B2MgRu2 (space group P4/mbm)
functional: AM05
V/N: 10.4 Å^3/atom

Ga2Sr (space group I41/amd)
functional: r2SCAN meta-GGA
V/N: 25.1 Å^3/atom

AgBi2CuSe4 (space group I-4), at 4 GPa
functional: r2SCAN meta-GGA
V/N: 27.8 Å^3/atom

B1 InSe, ε_[001] = +1%, uniaxial
functional: r2SCAN-L
V/N: 25.6 Å^3/atom

PdRuSi2Zr (space group I-4m2)
functional: GGA-PBEsol
V/N: 15.3 Å^3/atom

ordered Mg0.4Cd0.2Zn0.4Se (space group I-4m2)
functional: MACE-MPA-0 (machine-learned potential)
V/N: 26.3 Å^3/atom

AlLaMgPd2 (space group I-4m2)
functional: HSEsol
V/N: 20.1 Å^3/atom

N8Sc5Y3 (space group R-3m)
functional: r2SCAN meta-GGA
V/N: 12.6 Å^3/atom

Bi2GeO5 (space group Cmc21)
functional: PET-MAD-S 1.6 (machine-learned potential)
V/N: 14.7 Å^3/atom
measured: volume 14.46 Å³/atom (diffraction)

GeHf3 (space group Pm-3m)
functional: mBEEF
V/N: 19.0 Å^3/atom

CsFH2Sr (space group P4/mmm), biaxially strained by +3% in the (001) plane
functional: DFT-LDA
V/N: 21.7 Å^3/atom

Al3AsSb2 (space group P3m1), biaxially strained by -2.4% in the (0001) plane
functional: GGA-PBEsol
V/N: 26.2 Å^3/atom